We ran HSE on La4Hg3Zn (space group P4/mmm) (at 8 GPa) and found that its average volume per atom is 25.8 Å³/atom. We ran mTASK on ZrAuAl (space group F-43m) and found that its calculated E_g^dir is 1.052 eV. We ran GGA-PBEsol on Ag2IrNiCu2Al2 (space group P-4m2) and found that its bulk modulus is 167 GPa. When Zr5Co4Cu (space group P4/mmm) is calculated with GGA-PBEsol, the bulk modulus is 158 GPa. We ran r²SCAN on RuRhCdSn (space group F-43m) (remark: without LO-TO splitting) and found that its ω_max(Γ) is 194 1/cm. When CsRbH2 (space group R3m) is calculated with mBEEF, the formation energy is -0.28 eV per atom. We ran LAK on BaPbF6 (space group R-3) and found that its effective mass of electrons is 0.77 m0. We ran GGA-PBEsol on AuIrS2 (space group R-3m) and found that its average volume per atom is 18.8 Å³/atom. When Nb5Ir (space group Cmmm) (on the lattice of V5Ir) is calculated with SevenNet-l3i5 (machine-learned potential), the min. optical phonon freq. at Γ (imag. as negative) is 81.44 1/cm. We ran AM05 on KSrCO3F (space group P-6m2) (-3% biaxial strain in the (0001) plane) and found that its average volume per atom is 15.5 Å³/atom. In experiments on unstrained KSrCO3F (P-6m2), the volume is 16.07 Å³/atom (293 K, diffraction). We ran SCAN+rVV10 on LaNi4Zn (space group Cmmm) and found that its D(E) averaged from about 0.2 eV below to about 0.2 eV above E_F is 0.622 states/eV per atom. When CdPbGePAs (space group P1) is calculated with r2SCAN+SOC, the average volume per atom is 25.0 Å³/atom. We ran SevenNet-l3i5 (machine-learned potential) on TiGeO4 (space group I-4m2) (-2.4% biaxial strain in the (110) plane) (remark: without LO-TO splitting) and found that its ω_max(Γ) is 696 1/cm. We ran GGA-PBEsol on NbZn2Mg (space group P4/mmm) (on the lattice of NbZn2Al) and found that its intrinsic resistivity at 300 K is 12.2 μΩ-cm. We ran r²SCAN on MgAgZn2 (space group I-4m2) and found that its Debye temperature from elastic constants is 222.1 K. We ran MGGAC on LiKPdH2 (space group I4mm) and found that its D(E) averaged from about 0.2 eV below to about 0.2 eV above E_F is 0.050 states/eV per atom. When L10 NiFe (space group P4/mmm) (-1.5% uniaxial strain along [100]) is calculated with optPBE-vdW, the average volume per atom is 11.3 Å³/atom. In experiments on unstrained NiFe (P4/mmm), the volume is 11.49 Å³/atom (diffraction). When Ga3AlAs4 (space group Pmm2) is calculated with GGA-PBEsol, the average volume per atom is 22.7 Å³/atom. When MoRuNiAl (space group F-43m) (on the lattice of TiRuNiAl) is calculated with HISS, the net spin moment is 0.75 Bohr magnetons per atom. We ran DFT-LDA on CaPbMo2O8 (space group I-4) and found that its direction-averaged hole mass m_h (harmonic mean) is 1.655 m0 and its ΔH_mix relative to PbMoO4 (I41/a) and CaMoO4 (I41/a) is 8.304 meV/atom. When Mn2FeIn (space group F-43m) (on the lattice of Mn2FeAl) is calculated with DFT-LDA, the net spin moment is 1.56 Bohr magnetons per atom. When SrMgPd2 (space group R-3m) is calculated with HSE, the bulk modulus is 45 GPa. We ran HSE on YSc5Se3S3 (space group Cm) and found that its formation energy is -1.95 eV per atom. We ran PET-OMat-S (machine-learned potential) on Zr2Ir3Cd2 (space group R-3m) and found that its average volume per atom is 19.3 Å³/atom.